Calculated properties

| Crystal | Space group | System | experiment | Method | Volume [A^3/atom] |
|---|---|---|---|---|---|
| Mg2Hg4Se5S | Cm, monoclinic | +0.75% biaxial strain in the (100) plane | - | HSE06 | 27.9 |
| TlAlPAs | R3m, rhombohedral | - | - | LC-ωPBE | 23.8 |
| ZnInAlS4 | I-4, tetragonal | +3% biaxial strain in the (100) plane | - | HSE06 | 23.6 |
| Cs2PdSe2 | Immm | - | - | WC | 31.2 |
| BaZnO2 | R-3m | - | BaZnO2 (P3121): volume 16.84 Å³/atom (diffraction) | PBEsol | 21.7 |
| TiSnS2Se2 | P1, triclinic | - | - | r²SCAN+D3(BJ) | 22.9 |
| MgB2S4 | I4/m | - | - | PET-OMat-S+D3(BJ) (machine-learned potential) | 16.5 |
| SrLaAg2Sb2 | P-3m1, trigonal | - | - | HSE06 | 27.9 |
| VReS3Se | P3m1 | - | - | rVV10 | 18.1 |
| InAl2BAs4 | R3m | - | - | r²SCAN | 22.0 |
| SrTiPt2Ga | I-4m2, tetragonal | -1.5% biaxial strain in the (001) plane | - | r²SCAN-L | 20.1 |
| WMoGa | I4mm | - | - | PBEsol | 15.1 |
| alpha-NaN3 | - | - | - | PBEsol | 14.5 |
| HfNb2Mo3 | Cmmm | - | - | r²SCAN+D3(BJ)+SOC | 16.9 |
| Na2LiN9 | C2/m, monoclinic | - | - | SevenNet-l3i5 (machine-learned potential) | 13.8 |
| HfTiAl6 | P4/mmm, tetragonal | - | - | r²SCAN | 16.1 |
| TiCu2Al | Fm-3m | +1% biaxial strain in the (110) plane | unstrained TiCu2Al (Fm-3m): volume 13.66 Å³/atom (diffraction) | HISS | 13.6 |
| TiWGe2Si2 | F222, orthorhombic | - | - | PBEsol | 14.4 |
| Na2AgAuF8 | Fmmm, orthorhombic | - | - | r²SCAN | 13.4 |
| CsLiZnSe2 | I-4m2, tetragonal | - | - | r²SCAN | 26.0 |
| B11 TiCu | - | -1.2% biaxial strain in the (100) plane | unstrained TiCu (P4/nmm): volume 14.22 Å³/atom (diffraction) | optB88-vdW | 14.2 |
| Ba2La2AsP | Imma, orthorhombic | - | - | PBEsol | 30.7 |
| Cd2GeS4 | I-42m, tetragonal | - | - | r²SCAN+rVV10 | 24.8 |
| TiIrRhIn | I-4m2, tetragonal | -1% biaxial strain in the (001) plane | - | LDA | 14.9 |
| RbSiH2 | C2, monoclinic | - | - | PET-MAD-S 1.6+D3(BJ) (machine-learned potential) | 24.4 |
| TiRuGe | P63/mmc, hexagonal | - | - | SCAN+rVV10 | 14.2 |
| AlPSSe3 | P1 | - | - | OFR2 | 24.8 |
| TlSe-type InGaSe2 | - | - | - | HSE06 | 26.2 |
| Ba2YO3F | P4/nmm | - | - | PBEsol | 18.2 |
| δ-YH2 | Fm-3m | - | volume 12.02 Å³/atom (diffraction) | LDA | 11.1 |
| MnCu2SiS4 | Pmn21 | - | - | PBEsol | 17.8 |
| Mg2BeHgZn2Te6 | C2, monoclinic | - | - | PBEsol | 29.5 |